Calculated properties

compound  symmetry  case  expt.  functional  remark  mean atomic volume [Å³ per atom]
galena (PbS)  -  under an applied pressure of 2 GPa  PbS (Fm-3m) at ambient pressure: volume 25.98 Å³/atom (200 K, diffraction)  r²SCAN  -  25.8
MnFe3Ni4  I4/mmm  +0.5% uniaxial strain along [001]  -  MEAM (force field)  -  11.6
ordered Hf0.5Zr0.5O2  Pmmn  uniaxial strain ∥ [001]: +1.6%  -  GGA-PBE  -  11.5
Ag2 In2 S1 Se3  C2  uniaxial strain ∥ [100]: -2.25%  -  LDA  -  25.4
ordered W0.25Mo0.75S2  Pmm2  +2% biaxial strain parallel to (010)  -  GFN1-xTB (tight binding)  doubtful: it relaxed to a cell whose proportions differ from the given one's by over 8%  18.2
ordered PbSe0.25S0.75  Pm-3m  +1.2% biaxial strain parallel to (001)  -  GGA-PBE  -  28.5
MgCdS2  R-3m  at 8 GPa  -  r²SCAN  -  17.5
Hf2ZrCN2  P-3m1  +2% uniaxial strain along [0001]  -  GGA-PBEsol  -  11.9
Ag2 Al1 In1 Te4  I-4  -0.8% biaxial strain parallel to (001)  -  PET-MAD-S 1.6 (machine-learned potential)  -  32.2
Ge1 Mo1 Si3 Ti1  C2  -0.75% biaxial strain parallel to (001)  -  RPBE  -  14.5
Al1 H1 O2  Pmn2_1  under an applied pressure of 10 GPa  Al1 H1 O2 (Pmn21) at ambient pressure: volume 7.05 Å³/atom (diffraction)  SCAN  -  6.7
As3 Fe9 P2 Sr1  P6_3/mmc  -  -  GGA-PBE  -  14.1
ordered Mg0.5Zn0.5O  P3m1  -  -  PET-OMAD-S+D3(BJ) (machine-learned potential)  -  11.6
HfNbV2O8  P2  spins alternating (001) planes  -  GGA-PBE  -  12.5
Na5H7Se4O18  P-1  +2.4% biaxial strain in the (010) plane  unstrained Na5H7Se4O18 (P-1): volume 11.94 Å³/atom (diffraction)  r²SCAN  -  12.0
Ag1 Br2 K1  P4/mmm  -  -  PBE+D3(BJ)  -  25.9